compound; symmetry; system; theory; remark; result; measured
Cs2MnTe2; Ibam, no. 72; uniaxial [010] strain of -4.5%; MACE-MPA-0 (machine-learned potential); -; volume 44 A^3/atom; unstrained Cs2MnTe2 (Ibam): volume 43.20 Å³/atom (diffraction)
GdRu2Pb2; I4/mmm, no. 139; -; PET-OMat-S (machine-learned potential); without LO-TO splitting; top zone-centre optical mode 211 cm^-1; -
Ba3ZrTi2O9; Amm2, no. 38; +1% (100) biaxial strain; PBE; -; electron band mass 0.87 m₀; -
Re2WTaTe8; Pm, no. 6; -; r2SCAN+rVV10; -; volume 26 A^3/atom; -
gamma-MoC; P-6m2; at 12 GPa; LDA (VWN); -; "density of states N(E) averaged over approximately EF ± 0.2 eV 0.210 states/eV per atom; avg. Fermi velocity vF 5.700 10⁵ m/s; directionally averaged bare plasma frequency 4.322 eV; bare in-plane plasma frequency ωp,ab 4.479 eV; bare c-axis plasma frequency ωp,c 3.991 eV; directionally averaged resistivity–mean free path product 16.00 10⁻¹⁶ Ω m²"; -
rhombohedral graphite (C); R-3m; +1% biaxial strain in the (0001) plane; LDA; -; lowest Γ-point phonon frequency excluding acoustic modes (imaginary reported as negative) 881.4 cm^-1; -
B2 CaCd; Pm-3m, no. 221; -; LAK; -; density of states N(E) averaged over approximately EF ± 0.2 eV 0.615 states/eV per atom; -
NbFeSb; F-43m; -; GW (G₀W₀@PBE); -; calculated min. direct gap 0.624 eV; -
ZrSnSe4; -; sheet, -1.6% biaxial strain in its plane; r2SCAN; -; density of states N(E) averaged over approximately EF ± 0.2 eV 0.155 states/eV per atom; -
γ′-TaCo3; -; +1.5% (110) biaxial strain; r2SCAN+rVV10; -; "density of states N(E) averaged over approximately EF ± 0.2 eV 0.725 states/eV per atom; avg. Fermi velocity vF 2.950 10⁵ m/s"; -
CdMn2ZnSe4; Pm, no. 6; -; PBE; -; magnetic moment 0.0 μ_B/atom; -
sillimanite (Al2SiO5); Pnma, no. 62; -0.8% (100) biaxial strain; r2SCAN; -; "maximum first-shell bond length around aluminum 1.953 Å; strain perpendicular to the (100) plane 0.819 %"; -
CaBe2As2; P-3m1, no. 164; +2% strain along the [0001] axis, no transverse cell relaxation; HSE06@PBE; -; calculated min. direct gap 2.025 eV; -
ordered WS1.5Se0.5; P-3m1, no. 164; -1.2% (0001) biaxial strain; GFN1-xTB (tight binding); -; volume 17 A^3/atom; -
ScInAl2O6; R3, no. 146; -3% (0001) biaxial strain; PET-OMAD-S (machine-learned potential); -; "E(ε) − E(0) 27.08 meV/atom; avg. in-plane stress (+ = tension) -15.02 GPa"; -
cassiterite (SnO2); -; uniaxial [100] strain of +2%; mBJ; -; direction-averaged hole mass mh (harmonic mean) 1.815 m₀; -
Ga3B3N4Sb2; P3m1, no. 156; -; rev-vdW-DF2; -; "density ρ 5.048 g cm⁻³; mean nearest-neighbour distance 1.960 Å; lattice constant a 2.933 Å; c 23.90 Å; avg. 1NN shell distance (Sb site) 3.127 Å"; -
Sr3HfZr2O9; P4/mmm, no. 123; -; CHGNet 0.3.0 (machine-learned potential); without LO-TO splitting; top zone-centre optical mode 784 cm^-1; -
MoSSe; P-6m2, no. 187; -; LDA; -; direction-averaged hole mass mh (harmonic mean) 0.787 m₀; -
2H delafossite CuGaO2; -; -; LDA; -; calculated band gap 1.0 eV; CuGaO2 (Pna21): band gap 1.47 eV (powder, diffuse reflectance absorption edge)
Nb3Mo3PtAl; Pmm2, no. 25; -; PBEsol; -; density of states N(E) averaged over approximately EF ± 0.2 eV 1.109 states/eV per atom; -
CuInPCl; I212121; +1% biaxial strain in the (001) plane; PBEsol; -; maximum first-shell bond length around phosphorus 2.477 Å; -
Pb2CaMoO6; Fm-3m; -; SCAN; -; calculated min. direct gap 2.088 eV; -
GaAlN2; Pmc21; -3% uniaxial strain along [010]; PBE; -; "direction-averaged hole mass mh (harmonic mean) 0.642 m₀; E(ε) − E(0) 9.382 meV/atom; uniaxial stress (+ tensile, − compressive) -8.779 GPa"; -